Computed values

1. paraelectric hexagonal ScMnO3: DFT (r2SCAN) electronic density of states near the Fermi level (within about 0.2 eV) 0.099 states/eV per atom, spin polarization near the Fermi level 97.16 %, largest local magnetic moment (spin contribution) 3.711 μ_B [observed: ScMnO3 (hexagonal, P63cm): ordered moment 4 μB (for Mn, 4.2 K, approximate)]
2. SnGeN2 in No. 187, using the ZnGeN2 cell parameters: DFT (LDA) electronic density of states near the Fermi level (within about 0.2 eV) 0.432 states/eV per atom
3. germanium-IV: DFT-PBEsol electronic density of states near the Fermi level (within about 0.2 eV) 0.199 states/eV per atom, ΔE vs. the cubic diamond phase 109.2 meV/atom
4. Be2YNbSi2 in No. 164, (0001) biaxial strain, ε = +1%: DFT-PBE electronic density of states near the Fermi level (within about 0.2 eV) 0.209 states/eV per atom
5. NbTi3Ge4 in No. 47: DFT-PBE electronic density of states near the Fermi level (within about 0.2 eV) 0.575 states/eV per atom
6. Pd2Co2GeSi in No. 187, using the Pd2Ir2GeSi cell parameters: DFT-PBEsol electronic density of states near the Fermi level (within about 0.2 eV) 0.876 states/eV per atom, spin polarization near the Fermi level -48.10 %, largest local magnetic moment (spin contribution) 1.186 μ_B
7. HfTi2VSi4 in No. 25: PW91 electronic density of states near the Fermi level (within about 0.2 eV) 0.549 states/eV per atom
8. K2Au3 in No. 71, (001) biaxial strain, ε = +3.6%: DFT-PBEsol electronic density of states near the Fermi level (within about 0.2 eV) 0.208 states/eV per atom, average in-plane normal stress (+ tensile, − compressive) 4.063 GPa
9. ScBiRu2O6 in No. 123: DFT (r2SCAN) (remark: doubtful) electronic density of states near the Fermi level (within about 0.2 eV) 0.309 states/eV per atom
10. Co2Ru2SiGe in P-6m2, at 4 GPa: DFT-PBE electronic density of states near the Fermi level (within about 0.2 eV) 1.366 states/eV per atom, spin polarization near the Fermi level -8.88 %, largest local magnetic moment (spin contribution) 0.115 μ_B
11. HfZr2Ti2N5 in No. 166, (0001) biaxial strain, ε = -2.4%: DFT (LDA) electronic density of states near the Fermi level (within about 0.2 eV) 0.371 states/eV per atom
12. palladium: DFT-PBEsol electronic density of states near the Fermi level (within about 0.2 eV) 2.125 states/eV per atom, ⟨vF⟩ 2.967 10⁵ m/s, VRH shear modulus G 54.76 GPa, Hill Young's modulus EH 151.0 GPa, single-crystal elastic constant C11 250.1 GPa, single-crystal elastic constant C12 186.6 GPa [observed: shear modulus 46 GPa, Young's modulus 113 GPa (fcc), C11 227.1 GPa (single crystal, 300 K), C12 176.1 GPa (0 K, low-temperature limit)]
13. Fe2AlB2 in Cmmm: DFT-PBE (remark: doubtful) electronic density of states near the Fermi level (within about 0.2 eV) 0.388 states/eV per atom, spin polarization near the Fermi level -5.68 %
14. NbWS2Se2, sheet, +1.5% biaxial strain in its plane: GFN1-xTB (tight binding) (remark: doubtful: it relaxed to a cell whose proportions differ from the given one's by over 8%) electronic density of states near the Fermi level (within about 0.2 eV) 0.473 states/eV per atom, E_strain 4.848 meV/atom, mean normal membrane stress (tension positive) 1.393 N/m
15. ScS in Fm-3m, on the lattice of LaS: DFT (r2SCAN) electronic density of states near the Fermi level (within about 0.2 eV) 0.952 states/eV per atom, ⟨vF⟩ 4.465 10⁵ m/s, VRH shear modulus G 11.51 GPa, Hill Young's modulus EH 24.55 GPa, single-crystal elastic constant C11 14.49 GPa, single-crystal elastic constant C12 6.93 GPa
16. Ir2FeSn in No. 225: DFT-PBEsol electronic density of states near the Fermi level (within about 0.2 eV) 1.453 states/eV per atom, ⟨vF⟩ 1.734 10⁵ m/s, spin polarization near the Fermi level -70.13 %, largest local magnetic moment (spin contribution) 2.985 μ_B
17. SnSiGe2 in No. 160, (0001) biaxial strain, ε = +2.4%: RPBE+SOC electronic density of states near the Fermi level (within about 0.2 eV) 0.056 states/eV per atom
18. MnP-type tungsten monophosphide, +0.5% [100] uniaxial strain: DFT (LDA) electronic density of states near the Fermi level (within about 0.2 eV) 0.424 states/eV per atom
19. MoCo2 in No. 227: DFT (LDA) electronic density of states near the Fermi level (within about 0.2 eV) 1.843 states/eV per atom, largest local magnetic moment (spin contribution) 0.001 μ_B
20. HfPtSSe3 in P3m1, +1.5% shear strain between [11-20] and [0001]: DFT (LDA) electronic density of states near the Fermi level (within about 0.2 eV) 0.138 states/eV per atom
21. Sr2TiNbO6 in No. 123, +4.5% [110]/[001] shear strain: DFT (r2SCAN) electronic density of states near the Fermi level (within about 0.2 eV) 0.197 states/eV per atom, E_strain 7.402 meV/atom, stress in shear 4.193 GPa
22. LiZn2Tl in I4/mmm: WC electronic density of states near the Fermi level (within about 0.2 eV) 0.324 states/eV per atom, ⟨vF⟩ 10.89 10⁵ m/s
23. WPtPd in No. 44, (001) biaxial strain, ε = -2.4%: DFT-PBE electronic density of states near the Fermi level (within about 0.2 eV) 0.545 states/eV per atom, ⟨vF⟩ 5.181 10⁵ m/s
24. HfSiCSn in No. 156, using the GeSiCSn cell parameters: rev-vdW-DF2 electronic density of states near the Fermi level (within about 0.2 eV) 0.173 states/eV per atom, ⟨vF⟩ 5.685 10⁵ m/s
25. Ta2Rh in No. 140, using the Zr2Rh cell parameters: BLYP electronic density of states near the Fermi level (within about 0.2 eV) 1.088 states/eV per atom
26. HfTiVN3 in No. 107, (001) biaxial strain, ε = +1.2%: DFT-PBEsol electronic density of states near the Fermi level (within about 0.2 eV) 0.553 states/eV per atom, E_strain 6.025 meV/atom, average in-plane normal stress (+ tensile, − compressive) 7.949 GPa
27. AgGaSSe, freestanding sheet: DFT-PBE electronic density of states near the Fermi level (within about 0.2 eV) 0.645 states/eV per atom
28. InBPAs in No. 6: PW91 (remark: doubtful) electronic density of states near the Fermi level (within about 0.2 eV) 0.037 states/eV per atom
29. WMo in No. 65: PW91 electronic density of states near the Fermi level (within about 0.2 eV) 0.550 states/eV per atom, ⟨vF⟩ 7.521 10⁵ m/s
30. 1T-platinum(IV) selenide in No. 164, +1.2% [1-100] uniaxial strain: DFT (LDA) electronic density of states near the Fermi level (within about 0.2 eV) 0.252 states/eV per atom, E_strain 1.043 meV/atom, longitudinal stress in uniaxial tension (+) or compression (−) 1.414 GPa
31. WMoN2 in No. 164: DFT (LDA) electronic density of states near the Fermi level (within about 0.2 eV) 0.434 states/eV per atom, ⟨vF⟩ 7.415 10⁵ m/s
32. beta-NiMn: DFT-PBEsol electronic density of states near the Fermi level (within about 0.2 eV) 0.765 states/eV per atom, ⟨vF⟩ 3.555 10⁵ m/s, spin polarization near the Fermi level -64.07 %, largest local magnetic moment (spin contribution) 3.416 μ_B